DFT results

mercury beryllium telluride Hg2BeTe3 in Cmc2_1, No. 36, (100) face
functional: r2SCAN+rVV10
ionization energy: 5.2 eV

MnIr2 in I4/mmm
functional: DFT-r2SCAN
bulk modulus: 228 GPa

TiGe2O6 in P42/mnm
functional: r2SCAN+rVV10
formation energy: -2.4 eV per atom

Be8Sn7GeAs16 in I-4, (213) surface
functional: DFT-r2SCAN
surface energy: 0.9 J/m²

lanthanum gallium silicide La2Ga2Si in Cmcm, No. 63
functional: PBEsol, harmonic
lowest optical phonon at Γ (negative if imaginary) by PBEsol: 33 cm⁻¹
highest phonon at Γ without the LO shift by PBEsol: 315 cm⁻¹
lowest phonon among the waves that double the cell (negative if imaginary) by PBEsol: 18 cm⁻¹
most imaginary phonon (negative, or 0 if there is none) by PBEsol: 0 cm⁻¹
top of the phonon spectrum by PBEsol: 315 cm⁻¹
mean phonon frequency by PBEsol: 144 cm⁻¹

barium manganese silicide BaMn2Si2 in I4/mmm, No. 139
functional: DFT-r2SCAN
volume: 21 Å³ per atom

NaSnSbTe3 in C2/m, No. 12
functional: r2SCAN+rVV10
formation energy: -0.4 eV per atom

radium zinc oxide RaZn2O3 in Immm, No. 71
functional: DFT-r2SCAN
magnetic moment: 0.0 μB per atom

CsSbTeO6 in Imma, No. 74
functional: DFT-HSE06
calculated least direct gap: 3.08 eV
calculated band gap with spin-orbit coupling: 2.70 eV
density: 5.96 g/cm³
energy above competing phases: -77 meV/atom

orthorhombic Y2W3O12 in Pbcn, No. 60
functional: r2SCAN+U
bulk modulus: 35 GPa

bismuth indium sulfide BiInS2 in P2_1/c, No. 14, NSP calculation
functional: r2SCAN+rVV10
density: 6.09 g/cm³
cohesive energy: 3.32 eV/atom

Hg7Cd8PtTe8S8 in P1
functional: r2SCAN+rVV10
density: 6.72 g/cm³
energy above competing phases: 130 meV/atom
cohesive energy: 2.45 eV/atom

intermetallic Gd2Re3Os in P6_3/mmc, No. 194
functional: DFT-r2SCAN
calculated band gap: 0.0 eV

scandium titanium rhodium boride Sc8Ti9RhB36 in R-3m, No. 166, (10-14) face
functional: DFT-r2SCAN
surface energy: 3.1 J/m²

intermetallic Cs2Ag3Bi2 in R-3m, No. 166
functional: DFT-r2SCAN
remark: the magnetic order is undecided
largest atomic moment: 0.14 μB
magnetisation: 0.04 T
size of the spin polarisation at Fermi level: 100 %

(100) intermetallic MnNi2 surface in I4_1/amd, No. 141
functional: DFT-r2SCAN
surface energy: 2.3 J/m²

(110) intermetallic CeCu4Ga surface in Cmmm, No. 65
functional: DFT-r2SCAN
surface energy: 1.3 J/m²

(100) orthoferrite TbFeO3 surface
functional: band alignment (HSE06, as a correction to r2SCAN+U+rVV10)
remark: about 0.5 eV less on a face of like energy
limiting barrier from CdTe by HSE06: 0.93 eV

Ba2Zr3S8 in C2/m
functional: DFT-r2SCAN
electronic permittivity by r2SCAN: 5.92

monoclinic LaPO4
functional: DFT-HSE06
formation energy: -3.2 eV per atom
observed: formation enthalpy -1994 kJ/mol (powder, 298 K, oxide melt solution calorimetry)

magnesium vanadium oxide MgV3O6 in C2/m, No. 12
functional: DFT-r2SCAN
magnetic moment: 0.0 μB per atom

intermetallic Er4RuHg in F-43m, No. 216
functional: r2SCAN+rVV10
shear modulus: 31 GPa
Young's modulus: 82 GPa

cerium copper silicide Ce3Cu4Si4 in Immm, No. 71
functional: DFT-r2SCAN
density: 6.41 g/cm³
energy above competing phases: -3 meV/atom
cohesive energy: 4.82 eV/atom
states at Fermi level: 0.83 per eV per atom

titanium germanide Ti2Ge in I4/mcm, No. 140
functional: r2SCAN+rVV10
density: 5.82 g/cm³
energy above competing phases: 58 meV/atom
cohesive energy: 5.26 eV/atom
states at Fermi level: 0.43 per eV per atom

intermetallic Sc2RhGa in P4/mmm, No. 123
functional: DFT-r2SCAN
bulk modulus: 110 GPa

Fe8Al in R-3, (10-11) surface, slab: large
functional: DFT-r2SCAN
adsorption energy of H by r2SCAN: -0.72 eV
adsorption energy of N by r2SCAN: -1.22 eV
adsorption energy of H less that of N by r2SCAN: 0.498 eV

intermetallic CaNi3ZnAl in P-62m, No. 189
functional: DFT-r2SCAN
density: 5.78 g/cm³
energy above competing phases: 20 meV/atom
cohesive energy: 3.88 eV/atom
states at Fermi level: 0.43 per eV per atom

ZnTeO4 in P2/c
functional: DFT-HSE06
calculated least direct gap: 3.03 eV

(107) Ca7Sb3O2 surface in I4/mmm, No. 139
functional: DFT-r2SCAN
work function: 3.0 eV

Pr2TeS in R3m, No. 160
functional: r2SCAN+rVV10
density: 6.49 g/cm³
energy above competing phases: -8 meV/atom
states at Fermi level: 0.09 per eV per atom

niobium sulfide Nb21S8 in I4/m, No. 87
functional: DFT-r2SCAN
calculated band gap: 0.0 eV
observed: band gap 0 eV (a metal, no gap)

AlSiTe in R-3m, No. 166
functional: HSE06+D3
magnetic moment: 0.0 μB per atom